DFT results

Compound & Symmetry & Case & expt. & Method & Result \\
\hline
Ti2CN & R-3m & - & TiC0.5N0.5 (alloy, Fm-3m): linear thermal expansion coefficient 8.8 10⁻⁶/K (298 to 1273 K, high-temperature powder XRD) & PBEsol, quasi-harmonic to first order & mean linear thermal expansion at 300 K by PBEsol 6.4 10⁻⁶/K; mean linear thermal expansion from 300 to 1000 K by PBEsol 8.1 10⁻⁶/K; mean Grüneisen parameter at 300 K by PBEsol 1.74 \\
HfH$_2$Br$_2$ & P$\bar{3}$m1, No. 164 & - & - & HSE & calculated band gap 1.8 eV \\
RbInTe2 & I4/mcm & - & - & HSE & calculated least direct gap 2.16 eV \\
LiScAs$_2$O$_7$ & C2, No. 5 & - & - & r²SCAN & volume 12 Å³/atom \\
BeAl2O4 & Pnma & - & density 3.6997 g/cm³ (chrysoberyl, orthorhombic, X-ray) & r²SCAN & density 3.71 g/cm³; energy above competing phases -16 meV/atom; cohesive energy 6.42 eV/atom \\
Cs2Au2Cd & Immm & - & - & r²SCAN & density 7.54 g/cm³; energy above competing phases 67 meV/atom; cohesive energy 2.10 eV/atom; states at Fermi level 0.49 per eV per atom \\
RaB$_2$C$_2$ & I4/mcm, No. 140 & - & - & r2SCAN, of the electrons alone, at long wavelengths & refractive index 3.730; birefringence 1.371 \\
LaAuSb$_2$ & P4/nmm, No. 129 & - & - & phonons alone in r2SCAN, at 300 K & mean free path of electrons at 300 K in r2SCAN 6.9 nm \\
LiTiPd$_2$ & Fm$\bar{3}$m, No. 225 & - & - & r²SCAN & share of sunlight that a flat surface absorbs 41 %; plasmonic quality −ε1/ε2 at 350 nm 0.00; reflectance at 350 nm 42 %; transmittance of daylight through a film 10 nm thick 23 %; contrast of the reflectance between polarisations at 350 nm 0 points; ratio of the second-greatest to the greatest of the three principal plasma energies 1 \\
LaCu2Si2 & I4/mmm & - & - & r²SCAN & volume 17 Å³/atom \\
WS4 & C2 & - & - & r2SCAN+D4 & volume 21 Å³/atom \\
SrTlIn$_3$ & I$\bar{4}$m2, No. 119 & - & - & r²SCAN & formation energy -0.3 eV/atom \\
orthorhombic KCaF$_3$ & Pnma, No. 62 & - & - & vdW-DF3-opt2 & volume 16 Å³/atom \\
PrNi$_2$Ge$_2$ & I4/mmm, No. 139 & - & - & r²SCAN & mean linear thermal expansion at 300 K in the full quasi-harmonic approximation by r2SCAN 13.4 10⁻⁶/K; share of the positive part of the expansion at 300 K that modes with a negative Grüneisen parameter cancel, by r2SCAN 0.0 % \\
TlZnMoO$_4$(OH) & Pnma, No. 62 & NM calculation & - & r2SCAN+rVV10 & density 6.19 g/cm³; cohesive energy 4.66 eV/atom \\
LuAl2Si2 & P-3m1 & compare: mixture & - & PBEsol against the same mixture & energy in PBEsol above the mixture of its competing phases 46 meV per atom \\
LaSb$_2$ & Cmce, No. 64 & - & - & r2SCAN+rVV10 & volume 31 Å³/atom \\
CaPt$_2$B & P6$_2$22, No. 180 & - & - & phonons alone in r2SCAN, at 300 K & mean free path of electrons at 300 K in r2SCAN 3.4 nm \\
CsF$_3$ & R$\bar{3}$m, No. 166 & - & - & r2SCAN with independent particles and HSE06's gap & electronic permittivity by independent particles 3.26; spread of the onset of absorption between polarisations 3.74 eV; absorption coefficient at 589 nm 0.00 per μm \\
LiMoSiAs & P4/nmm & - & - & r²SCAN & calculated band gap 0.0 eV \\
LuCuSe$_2$ & P3m1, No. 156 & - & - & HSE & calculated band gap 2.2 eV \\
Ba$_6$CdSn$_3$Nb$_2$O$_{18}$ & I4mm, No. 107 & - & - & r²SCAN & density 6.82 g/cm³; energy above competing phases 17 meV/atom; cohesive energy 5.61 eV/atom \\
HfSe$_2$S & P2$_1$/m, No. 11 & - & - & r2SCAN+D4 & electron effective mass 0.32 m_e \\
CaB2 & P6/mmm & - & - & r2SCAN+rVV10 & formation energy -0.2 eV/atom \\